First-principles data

* HfTiNbN3 (Imm2), +4.5% shear strain between [010] and [100]: PBE density of states within about 0.2 eV of the Fermi level 0.362 states/eV per atom
* tetragonal hafnium tungsten vanadium nitride (HfW$_2$VN$_2$) (No. 99), P = 6 GPa: LDA density of states within about 0.2 eV of the Fermi level 0.420 states/eV per atom
* monoclinic sodium gold bismuth sulfide (Na$_4$AuBiS$_4$) (No. 12), under uniaxial strain of -2.4% in the [010] direction: PBEsol density of states within about 0.2 eV of the Fermi level 0.428 states/eV per atom, energy relative to the unstrained cell 3.040 meV/atom, uniaxial stress, positive in tension -1.483 GPa
* CuPt-ordered In$_{0.5}$Ga$_{0.5}$Sb: PBE+D3(BJ) density of states within about 0.2 eV of the Fermi level 0.019 states/eV per atom
* IrRhAl2 (P4/mmm), +2% biaxial strain in the (001) plane: revTPSS density of states within about 0.2 eV of the Fermi level 0.312 states/eV per atom, mean Fermi velocity 4.083 10⁵ m/s, energy relative to the unstrained cell 12.70 meV/atom, mean in-plane stress, positive in tension 7.552 GPa
* Ti3V2CN4 (R3m), +1.8% shear strain between [0001] and [1-100]: PBEsol density of states within about 0.2 eV of the Fermi level 0.484 states/eV per atom, energy relative to the unstrained cell 2.127 meV/atom, shear stress 4.198 GPa
* Cr2AlBi (P21): LDA density of states within about 0.2 eV of the Fermi level 1.101 states/eV per atom, spin polarisation near the Fermi level 28.25 %, largest spin moment on one atom 0.923 μB
* rhombohedral tantalum tungsten carbide (TaWC$_2$) (No. 166): PBEsol density of states within about 0.2 eV of the Fermi level 0.379 states/eV per atom, mean Fermi velocity 7.460 10⁵ m/s
* rhombohedral ordered Ge$_{0.125}$Si$_{0.875}$ (No. 146), (0001) biaxial strain, ε = -1.5%: rev-vdW-DF2 (remark: doubtful) density of states within about 0.2 eV of the Fermi level 0.112 states/eV per atom
* rock-salt TiN: optB88-vdW density of states within about 0.2 eV of the Fermi level 0.431 states/eV per atom, mean Fermi velocity 6.930 10⁵ m/s
* rhombohedral ordered ZnSe$_{0.5}$Te$_{0.5}$ (No. 166): PBE density of states within about 0.2 eV of the Fermi level 0.298 states/eV per atom, mean Fermi velocity 6.445 10⁵ m/s
* CuGaO2 (P3m1): r2SCAN density of states within about 0.2 eV of the Fermi level 0.328 states/eV per atom, mean Fermi velocity 1.772 10⁵ m/s, spin polarisation near the Fermi level -60.42 %, largest spin moment on one atom 0.191 μB
* orthorhombic tantalum molybdenum carbide (Ta$_3$Mo$_2$C$_5$) (No. 71), (100) biaxial strain, ε = +2%: LDA density of states within about 0.2 eV of the Fermi level 0.456 states/eV per atom
* orthorhombic PtIrGeSi (No. 31): LDA density of states within about 0.2 eV of the Fermi level 0.144 states/eV per atom
* B1 AgF: TPSS (remark: doubtful) density of states within about 0.2 eV of the Fermi level 0.121 states/eV per atom
* orthorhombic indium lead phosphide (In$_2$PbP$_2$) (No. 63), +1.6% strain along [100], no Poisson relaxation: PBE (remark: doubtful: the k-mesh, or the interpolation on it, may be too coarse) density of states within about 0.2 eV of the Fermi level 0.310 states/eV per atom
* orthorhombic intermetallic MnCoPdPt (No. 25), cell parameters taken from MnCoPdNi: LDA density of states within about 0.2 eV of the Fermi level 1.417 states/eV per atom, mean Fermi velocity 2.084 10⁵ m/s, spin polarisation near the Fermi level -0.30 %, largest spin moment on one atom 3.025 μB
* Be2RuPt (P4/mmm), +1.2% shear strain between [100] and [001]: PBE density of states within about 0.2 eV of the Fermi level 0.622 states/eV per atom, mean Fermi velocity 4.765 10⁵ m/s, energy relative to the unstrained cell 0.498 meV/atom, shear stress 1.206 GPa
* tetragonal zirconium vanadium nitride (ZrVN$_2$) (No. 123), under uniaxial strain of +2.25% in the [110] direction: PBEsol density of states within about 0.2 eV of the Fermi level 0.752 states/eV per atom, mean Fermi velocity 4.073 10⁵ m/s, spin polarisation near the Fermi level 38.03 %, largest spin moment on one atom 0.832 μB, energy relative to the unstrained cell 7.824 meV/atom, uniaxial stress, positive in tension 10.35 GPa
* orthorhombic ordered Hf$_{1.5}$Zr$_{0.5}$N (No. 38), P = 5 GPa: PW91 density of states within about 0.2 eV of the Fermi level 0.438 states/eV per atom
* NiSi2 (Fm-3m): PBEsol density of states within about 0.2 eV of the Fermi level 0.298 states/eV per atom, mean Fermi velocity 6.649 10⁵ m/s, shear modulus (Hill average) 52.17 GPa, Young's modulus (Hill average) 141.0 GPa, elastic constant C11 198.1 GPa, elastic constant C12 138.2 GPa
* tetragonal barium tantalum tin oxide (Ba$_2$TaSnO$_6$) (No. 123): PBEsol (remark: doubtful) density of states within about 0.2 eV of the Fermi level 0.105 states/eV per atom
* monoclinic HfSnSe$_2$Te$_2$ (No. 6), (100) biaxial strain, ε = +1.2%: r2SCAN+D3(BJ) density of states within about 0.2 eV of the Fermi level 0.213 states/eV per atom, energy relative to the unstrained cell 2.775 meV/atom, mean in-plane stress, positive in tension 1.207 GPa
* Fe2O3 (R-3c), +1.5% biaxial strain in the (10-10) plane, other dimensions held: PBEsol density of states within about 0.2 eV of the Fermi level 0.817 states/eV per atom, spin polarisation near the Fermi level -94.80 %, largest spin moment on one atom 0.947 μB, energy relative to the unstrained cell 6.605 meV/atom, mean in-plane stress, positive in tension 8.726 GPa [lab value: unstrained Fe2O3 (α, R-3c): ordered moment 4.9 μB (for Fe, 4.2 K)]
* rhombohedral HfZrCN (No. 160), cell parameters taken from HfTaCN: PBEsol+SOC density of states within about 0.2 eV of the Fermi level 0.225 states/eV per atom, mean Fermi velocity 8.865 10⁵ m/s
* body-centered cubic Li: PBEsol density of states within about 0.2 eV of the Fermi level 0.480 states/eV per atom, mean Fermi velocity 8.385 10⁵ m/s, shear modulus (Hill average) 4.31 GPa, Young's modulus (Hill average) 11.69 GPa, elastic constant C11 14.61 GPa, elastic constant C12 13.11 GPa [lab value: shear modulus 4.24 GPa (bcc, 298 K), Young's modulus 11.47 GPa (bcc, 83 K), C11 13.42 GPa (bcc, single crystal, 298 K, adiabatic), C12 11.44 GPa (bcc, single crystal, 298 K)]
* HfRhSi (P-62m): PBE density of states within about 0.2 eV of the Fermi level 0.641 states/eV per atom
* CdZnBi4 (F222): PBE (remark: doubtful) density of states within about 0.2 eV of the Fermi level 0.156 states/eV per atom
* hexagonal molybdenum platinum sulfide (MoPtS$_4$) (No. 187): rev-vdW-DF2 density of states within about 0.2 eV of the Fermi level 0.510 states/eV per atom
* L12 Fe$_3$Ga: PBE density of states within about 0.2 eV of the Fermi level 0.493 states/eV per atom, mean Fermi velocity 2.714 10⁵ m/s, spin polarisation near the Fermi level -15.51 %, largest spin moment on one atom 2.373 μB [lab value: Fe3Ga (Fm-3m): ordered moment 2.5 μB (for Fe)]
* monoclinic ordered TiSi$_{0.75}$Ge$_{0.25}$ (No. 10), (001) in-plane biaxial strain of +2.4%, no out-of-plane cell relaxation: r2SCAN density of states within about 0.2 eV of the Fermi level 0.510 states/eV per atom
* monoclinic titanium molybdenum nitride (Ti$_4$MoN$_5$) (No. 12): SCAN density of states within about 0.2 eV of the Fermi level 0.351 states/eV per atom